PET-OMat-S (machine-learned potential) run on In2BSb3 in P-3m1 finished: bulk modulus K = 40 GPa
SevenNet-l3i5+D3(BJ) (machine-learned potential) run on ScAl₅N₆ in R3 finished: bulk modulus K = 184 GPa
EAM (force field) run on FePtNi₂ in F-43m finished: bulk modulus K = 201 GPa
PET-OMat-S+D3(BJ) (machine-learned potential) run on InS in P-6m2 finished: bulk modulus K = 29 GPa
EAM (force field) run on TiFe₂Pd in P4mm (remark: doubtful: it relaxed to a cell whose proportions differ from the given one's by over 8%) finished: bulk modulus K = 144 GPa
PBEsol run on Nb₃AlC₂ in P6₃/mmc finished: bulk modulus K = 214 GPa
PET-OMat-S (machine-learned potential) run on IrNi₄Si₁₀ in Immm finished: bulk modulus K = 158 GPa
BLYP run on B1 lanthanum arsenide finished: bulk modulus K = 60 GPa [experimental value: bulk modulus = 92 GPa]
SevenNet-0 (machine-learned potential) run on TaNbN in P4/nmm finished: bulk modulus K = 168 GPa
PBE+D3 run on Li4AsH in I41/a finished: bulk modulus K = 32 GPa
PET-MAD-S 1.6 (machine-learned potential) run on Pt₆InSb in P4/mmm finished: bulk modulus K = 172 GPa
PBEsol run on GaP (gallium phosphide) finished: bulk modulus K = 86 GPa [experimental value: bulk modulus = 88.7 GPa]
PET-OMat-S (machine-learned potential) run on MgHg₅Se₃Te₃ in P3m1 finished: bulk modulus K = 36 GPa
PBE+D3(BJ) run on NiSbTe₄ in P2/m finished: bulk modulus K = 58 GPa
PET-OMAD-S (machine-learned potential) run on cubic magnesium germanide finished: bulk modulus K = 49 GPa [experimental value: bulk modulus = 54.6 GPa (Voigt average from measured stiffnesses)]
rVV10 run on SbVS₄ in P-6m2, fixed SbNbS₄ cell finished: bulk modulus K = 33 GPa
PBE run on PbGe₂S₃ in P-3m1 finished: bulk modulus K = 59 GPa
RPBE run on Y₂ScAlN₄ in P2/m finished: bulk modulus K = 165 GPa
PET-OMat-S (machine-learned potential) run on Ga3Al3As5P in P3m1 finished: bulk modulus K = 65 GPa
PBEsol run on In4SbAs3 in P-43m finished: bulk modulus K = 51 GPa
PBE run on bcc indium finished: bulk modulus K = 32 GPa [experimental value: In (tetragonal, I4/mmm): bulk modulus = 41.1 GPa (298 K)]
PET-OMat-S (machine-learned potential) run on Cs₂Te (cesium telluride) in Fm-3m finished: bulk modulus K = 10 GPa
r2SCAN run on zinc-blende CdS in F-43m finished: bulk modulus K = 61 GPa [experimental value: CdS (P63mc): bulk modulus = 59 GPa]
r2SCAN run on TiN (titanium nitride) finished: bulk modulus K = 296 GPa [experimental value: bulk modulus = 318 GPa (rock-salt)]
MACE-MPA-0 (machine-learned potential) run on ordered Ge₀.₅Si₀.₅C in P3m1 finished: bulk modulus K = 183 GPa
PET-MAD-S 1.6 (machine-learned potential) run on Y₄PS₃ in Pm-3m finished: bulk modulus K = 91 GPa
PET-OMAD-S (machine-learned potential) run on PtCu3Al8 in C222 finished: bulk modulus K = 110 GPa
PET-MAD-S 1.6 (machine-learned potential) run on InAl₂AsBi₂ in Cm finished: bulk modulus K = 48 GPa
MACE-MPA-0 (machine-learned potential) run on Sc3AlO6 in R3 finished: bulk modulus K = 178 GPa
PBE run on cubic perovskite lead titanate, Pm-3m starting model finished: bulk modulus K = 173 GPa [experimental value: PbTiO3 (P4mm): bulk modulus = 81.56 GPa]
PBE+D3 run on BiSb₃S₆ in R3m finished: bulk modulus K = 33 GPa
MACE-MPA-0 (machine-learned potential) run on WNi₂Al in Fm-3m finished: bulk modulus K = 198 GPa